inverse spinel magnesium indium sulfide (space group Imma, No. 74) was studied in r²SCAN+D4, where its bulk modulus B equals 76 GPa.
Bi2Hg3S2Cl8 (space group C2/m) was studied in optB88-vdW, where its formation energy equals -0.9 eV/atom.
Within r²SCAN, harmonic, palmierite-type barium orthovanadate (remark: without LO-TO splitting) is found to have a maximum zone-center phonon frequency (no LO-TO splitting) of 872 cm^-1.
Ca2ZnSi2O7 (space group P-421m, No. 113) was studied in r2SCAN meta-GGA, where its ε∞ equals 2.87.
K2Mn(SO4)2·2H2O (space group P-1) was studied in vdW-DF3-opt2, where its spin moment of manganese equals 4.15 μB.
Within rev-vdW-DF2, perovskite KNiF3 (space group Pm-3m) is found to have a formation energy of -2.3 eV/atom.
Li2Pd3B (space group P4332, No. 212) was studied in r2SCAN meta-GGA, where its atomisation energy per atom equals 4.06 eV/atom.
Measurements on Tl2Te (C2/c) find a volume of 32.68 Å³/atom (293 K, diffraction). Within MS2, Tl2Te (space group C2/c) is found to have an atomic volume of 32 Å3/atom.
In the lab, EuPd2Si2 (I4/mmm) shows a = 4.242, c = 9.88 Å (295 K, synchrotron powder X-ray diffraction). Within r2SCAN meta-GGA, EuPd2Si2 (space group I4/mmm, No. 139) is found to have an a-axis length of 4.227 Å and a unit-cell parameter c of 9.949 Å.
Measurements on Li2In2SiSe6 (Cc) find a = 12.621, b = 7.379, c = 12.58 Å (single crystal, 296 K, single-crystal diffraction, on the paper's own axes). Within DFT (PBEsol), Li2In2SiSe6 (space group Cc, No. 9) is found to have an a-axis length of 12.610 Å, a lattice parameter b of 7.354 Å, a unit-cell parameter c of 12.563 Å and a ∠(a, c) of 110.11 °.
indium hydroxide (space group R-3, No. 148) was studied in r²SCAN+D4, where its atomic volume equals 9 Å3/atom.
hcp technetium was studied in DFT (PBE), where its stiffness matrix element C33 equals 547 GPa, its stiffness matrix element C44 equals 122 GPa and its stiffness matrix element C66 equals 129 GPa.
In experiments on Ag2WO4 (Pnn2), the optical gap is 3.22 eV (at an unstated temperature, on a commercial sample). Within DD-r²SCANH with spin-orbit coupling, Ag2WO4 (space group Pnn2) (on the HSE06 structure) is found to have a calculated E_gap of 4.0 eV.
alpha-potassium ytterbium tungstate was studied in revPBE+D3, where its net magnetic moment μ equals 0.1 Bohr magnetons per atom.
Experiment gives PdGa (P213) a volume of 14.68 Å³/atom (295 K, diffraction). Within DFT (PBE), PdGa (space group P213, No. 198) is found to have an atomic volume of 15 Å3/atom.
Experimentally, Ba2YInSe5 (Cmc21) has a band gap of 2.31 eV (powder, diffuse reflectance). Within r²SCANh, Ba2YInSe5 (space group Cmc21) (on the r2SCAN+rVV10 structure) is found to have a calculated minimum direct band gap of 2.13 eV.